First-principles data

formula	space group	system	experiment	method	result
2H-elemental silver	-	-	Ag (Fm-3m): transverse speed of sound 1.59 km/s (293 K, isotropic solid), Debye temperature 220 K (approximate value); Ag (fcc): longitudinal speed of sound 3650 m/s (mode not stated in source); Ag (fcc, Fm-3m): Poisson's ratio 0.367	CHGNet 0.3.0 (machine-learned potential)	c44 13.27 GPa; Poisson's ratio ν_H in the Hill approximation 0.402; longitudinal sound velocity v_l (polycrystalline) 3.089 km s⁻¹; polycrystalline shear wave velocity 1.253 km s⁻¹; Debye temperature derived from elastic moduli 161.2 K
GaSc4N5	R-3m	-	-	PET-MAD-S 1.6 (machine-learned potential)	c44 121.3 GPa; Poisson's ratio ν_H in the Hill approximation 0.234; longitudinal sound velocity v_l (polycrystalline) 8.997 km s⁻¹; polycrystalline shear wave velocity 5.302 km s⁻¹; Debye temperature derived from elastic moduli 789.7 K
2H-aluminium phosphide	-	-	AlP (F-43m): Debye temperature 687 K (300 K); AlP (zincblende, F-43m): Vickers hardness 9.4 GPa	PET-OMAD-S+D3(BJ) (machine-learned potential)	c44 33.14 GPa; Poisson's ratio ν_H in the Hill approximation 0.297; hardness (Vickers, empirical estimate) 6.097 GPa; longitudinal sound velocity v_l (polycrystalline) 7.620 km s⁻¹; polycrystalline shear wave velocity 4.093 km s⁻¹; Debye temperature derived from elastic moduli 501.6 K
cubic vanadium monocarbide	-	on the lattice of VN	unstrained VC (Fm-3m): Poisson's ratio 0.22 (298 K)	GGA-PBE	c44 199.7 GPa; Poisson's ratio ν_H in the Hill approximation 0.224; longitudinal sound velocity v_l (polycrystalline) 10.44 km s⁻¹; polycrystalline shear wave velocity 6.221 km s⁻¹; Debye temperature derived from elastic moduli 995.1 K
barium difluoride	P-62m	-	-	PET-OMAD-S (machine-learned potential)	c44 24.53 GPa
SrBaGe2O6	P4/mmm	-	-	GGA-PBE	c44 136.3 GPa; Poisson's ratio ν_H in the Hill approximation 0.202; longitudinal sound velocity v_l (polycrystalline) 6.721 km s⁻¹; polycrystalline shear wave velocity 4.105 km s⁻¹; Debye temperature derived from elastic moduli 590.2 K
VNb2CN2	P-6m2	-	-	MACE-MPA-0 (machine-learned potential)	c44 68.72 GPa; Poisson's ratio ν_H in the Hill approximation 0.338; longitudinal sound velocity v_l (polycrystalline) 7.608 km s⁻¹; polycrystalline shear wave velocity 3.767 km s⁻¹; Debye temperature derived from elastic moduli 575.9 K
LaMnAu2	P4/mmm	-	-	PET-OMat-S (machine-learned potential)	c44 27.64 GPa; Poisson's ratio ν_H in the Hill approximation 0.372
In3Au2Sb	R3m	-	-	PET-OMAD-S (machine-learned potential)	c44 7.95 GPa
GeSi4C5	R3m	-	-	PET-OMat-S (machine-learned potential)	c44 148.7 GPa
Ga5PAs4	I-4	-	-	GFN1-xTB (tight binding)	c44 38.20 GPa; Poisson's ratio ν_H in the Hill approximation 0.280; hardness (Vickers, empirical estimate) 4.577 GPa; longitudinal sound velocity v_l (polycrystalline) 4.562 km s⁻¹; polycrystalline shear wave velocity 2.523 km s⁻¹; Debye temperature derived from elastic moduli 291.4 K
GaInSc2S6	P-6m2	-	-	MACE-MPA-0 (machine-learned potential)	c44 29.83 GPa; Poisson's ratio ν_H in the Hill approximation 0.378; longitudinal sound velocity v_l (polycrystalline) 5.486 km s⁻¹; polycrystalline shear wave velocity 2.429 km s⁻¹; Debye temperature derived from elastic moduli 290.1 K
Ti3C2Si	P63/mmc	-	Poisson's ratio 0.2 (298 K), longitudinal speed of sound 9.142 km/s (polycrystal, ultrasonic pulse-echo), transverse speed of sound 5570 m/s, or 5.57 km/s (312 MAX phase), Debye temperature 813 K (polycrystal, from elastic constants, resonant ultrasound spectroscopy)	PET-OMAD-S (machine-learned potential)	c44 161.3 GPa; Poisson's ratio ν_H in the Hill approximation 0.207; longitudinal sound velocity v_l (polycrystalline) 8.805 km s⁻¹; polycrystalline shear wave velocity 5.350 km s⁻¹; Debye temperature derived from elastic moduli 774.2 K
AlGaIn2Sb4	P-42m	-	-	MACE-MPA-0 (machine-learned potential)	c44 28.60 GPa; Poisson's ratio ν_H in the Hill approximation 0.303; hardness (Vickers, empirical estimate) 3.130 GPa; longitudinal sound velocity v_l (polycrystalline) 3.779 km s⁻¹; polycrystalline shear wave velocity 2.008 km s⁻¹; Debye temperature derived from elastic moduli 208.6 K
Ti4NbN5	R-3m	-	-	PET-OMAD-S (machine-learned potential)	c44 196.6 GPa; Poisson's ratio ν_H in the Hill approximation 0.265; longitudinal sound velocity v_l (polycrystalline) 8.881 km s⁻¹; polycrystalline shear wave velocity 5.021 km s⁻¹; Debye temperature derived from elastic moduli 784.2 K
Zn2SSe	P3m1	-	-	SevenNet-0 (machine-learned potential)	c44 22.46 GPa